| formula | symmetry | system | method | remark | result | observed |
|---|---|---|---|---|---|---|
| VMoN2 | Imm2 | - | PET-OMat-S (machine-learned potential) | - | G_VRH 208.3 GPa; VRH-averaged elastic modulus E 523.2 GPa; Poisson's ratio (Voigt–Reuss–Hill average) 0.256; v_L (polycrystal) 9.069 km s⁻¹; polycrystalline transverse sound velocity 5.194 km s⁻¹; Debye temperature from elastic constants 813.9 K | - |
| MgTe2Zn | R3m | - | GGA-PBEsol | - | G_VRH 16.14 GPa; VRH-averaged elastic modulus E 42.94 GPa; elastic tensor component C11 67.06 GPa; elastic tensor component C12 30.05 GPa; elastic tensor component C13 27.39 GPa | - |
| B19 AuCd | Pmma | - | PET-OMAD-S (machine-learned potential) | - | G_VRH 23.99 GPa; VRH-averaged elastic modulus E 67.06 GPa; highest phonon frequency at q = 0 for the cell used in the calculation 153.8 1/cm; Poisson's ratio (Voigt–Reuss–Hill average) 0.397; v_L (polycrystal) 3.155 km s⁻¹; polycrystalline transverse sound velocity 1.302 km s⁻¹ | - |
| Al2BAs3 | P3m1 | - | GGA-PBEsol | - | G_VRH 47.03 GPa; VRH-averaged elastic modulus E 118.5 GPa; elastic tensor component C11 142.3 GPa; elastic tensor component C12 45.00 GPa; elastic tensor component C13 44.36 GPa | - |
| sphalerite TeZn | - | - | PET-OMAD-S (machine-learned potential) | - | G_VRH 23.45 GPa; VRH-averaged elastic modulus E 60.68 GPa; elastic tensor component C11 69.01 GPa; elastic tensor component C12 39.19 GPa; elastic tensor component C44 31.76 GPa; Poisson's ratio (Voigt–Reuss–Hill average) 0.294 | shear modulus 23 GPa (polycrystal, 298 K), Young's modulus 61.1 GPa, C11 71.3 GPa (300 K), C12 40.9 GPa (cubic), C44 31.3 GPa (B3, single crystal, 295 K), Poisson's ratio 0.3 (isotropic average of measured elastic constants) |
| AlGaN2 | P3m1 | - | GGA-PBEsol | - | G_VRH 112.4 GPa; VRH-averaged elastic modulus E 283.1 GPa; elastic tensor component C11 362.0 GPa; elastic tensor component C12 132.3 GPa; elastic tensor component C13 97.92 GPa | - |
| GaGeHSr | P3m1 | - | PET-OMAD-S (machine-learned potential) | - | G_VRH 33.07 GPa; VRH-averaged elastic modulus E 80.97 GPa; elastic tensor component C11 120.3 GPa; elastic tensor component C12 35.76 GPa; elastic tensor component C13 25.28 GPa; elastic tensor component C33 58.22 GPa | - |
| zinc-blende AlSb | - | -3% uniaxial deformation along [110] | GGA-PBEsol | - | G_VRH 29.12 GPa; VRH-averaged elastic modulus E 74.75 GPa; energy relative to the unstrained structure 6.842 meV atom⁻¹; applied uniaxial stress (σ > 0 for tension) -2.475 GPa; Poisson's ratio (Voigt–Reuss–Hill average) 0.283 | unstrained AlSb (F-43m): shear modulus 32.5 GPa (isotropic average), Poisson's ratio 0.268 (isotropic average of measured elastic constants); unstrained AlSb (zincblende, F-43m): Young's modulus 79.4 GPa (isotropic polycrystal average) |
| Cu2GaTi | Fm-3m | - | PET-OMAD-S (machine-learned potential) | - | G_VRH 32.29 GPa; VRH-averaged elastic modulus E 89.59 GPa; elastic tensor component C11 141.4 GPa; elastic tensor component C12 127.9 GPa; elastic tensor component C44 78.21 GPa; Poisson's ratio (Voigt–Reuss–Hill average) 0.387 | - |
| HfPtRuSi2 | I-4m2 | - | PET-OMat-S (machine-learned potential) | - | G_VRH 83.73 GPa; VRH-averaged elastic modulus E 220.1 GPa; elastic tensor component C11 291.0 GPa; elastic tensor component C12 174.6 GPa; elastic tensor component C13 123.2 GPa; elastic tensor component C33 352.8 GPa | - |
| AsGa2N | P-4m2 | - | PET-OMAD-S (machine-learned potential) | - | G_VRH 61.35 GPa; VRH-averaged elastic modulus E 153.7 GPa; elastic tensor component C11 213.1 GPa; elastic tensor component C12 34.19 GPa; elastic tensor component C13 65.26 GPa; elastic tensor component C33 177.9 GPa | - |
| K3Na5S4 | P-43m | - | GGA-PBEsol | doubtful: the cell is unstable against strain in DFT | G_VRH 7.22 GPa; VRH-averaged elastic modulus E 19.76 GPa; Poisson's ratio (Voigt–Reuss–Hill average) 0.369; v_L (polycrystal) 4.325 km s⁻¹; polycrystalline transverse sound velocity 1.969 km s⁻¹; Debye temperature from elastic constants 220.8 K | - |
| C | Fd-3m | - | PET-OMAD-S (machine-learned potential) | - | G_VRH 471.1 GPa; VRH-averaged elastic modulus E 1031 GPa; elastic tensor component C11 960.4 GPa; elastic tensor component C12 155.8 GPa; elastic tensor component C44 523.4 GPa; highest phonon frequency at q = 0 for the cell used in the calculation 1273 1/cm | shear modulus 535.7 GPa (diamond), Young's modulus 1140 GPa (diamond, indenter), C11 1076.4 GPa (cubic, 298 K), C12 125 GPa (cubic, single crystal), C44 578 GPa (diamond, single crystal, 298 K) |
| tetragonal BaO2 | I4/mmm | - | LDA | - | G_VRH 43.99 GPa; VRH-averaged elastic modulus E 113.6 GPa; elastic tensor component C11 151.9 GPa; elastic tensor component C12 85.75 GPa; elastic tensor component C13 38.95 GPa | - |
| AlB3N4 | P-43m | - | GGA-PBEsol | - | G_VRH 243.9 GPa; VRH-averaged elastic modulus E 581.4 GPa; elastic tensor component C11 558.0 GPa; elastic tensor component C12 192.7 GPa; elastic tensor component C44 296.0 GPa | - |
| zinc-blende HgS | - | - | GGA-PBEsol | - | G_VRH 15.98 GPa; VRH-averaged elastic modulus E 44.04 GPa; elastic tensor component C11 71.52 GPa; elastic tensor component C12 54.63 GPa; elastic tensor component C44 24.46 GPa; highest phonon frequency at q = 0 for the cell used in the calculation 271.1 1/cm | C11 81.3 GPa (cubic), C12 62.2 GPa (β, 300 K), C44 26.4 GPa (cubic) |